First-principles data

Calculations on CuSbS₃ [#14] with r2SCAN+rVV10 yield a V/N of 23.0 Å³ per atom.
With r2SCAN, we obtain for ScZrNi2Sn2 [R3m] a V/N of 19.2 Å³ per atom.
Calculations on CdSb₂O₆ [#162] with r2SCAN+rVV10 yield a V/N of 12.7 Å³ per atom.
With r2SCAN+U, we obtain for Ho₂Mn₂O₇ pyrochlore a V/N of 10.9 Å³ per atom.
With r2SCAN, we obtain for ScMn₂SiC [#63] a V/N of 12.8 Å³ per atom.
Calculations on lead sulphide [#62] with r2SCAN+rVV10 yield a V/N of 26.2 Å³ per atom. In experiments on PbS (Fm-3m), the volume is 26.06 Å³/atom (250 K, diffraction).
Calculations on CoRuS₄ [#14] with r2SCAN yield a V/N of 14.6 Å³ per atom.
Calculations on LaInO [#129] with rev-vdW-DF2 yield a V/N of 23.5 Å³ per atom.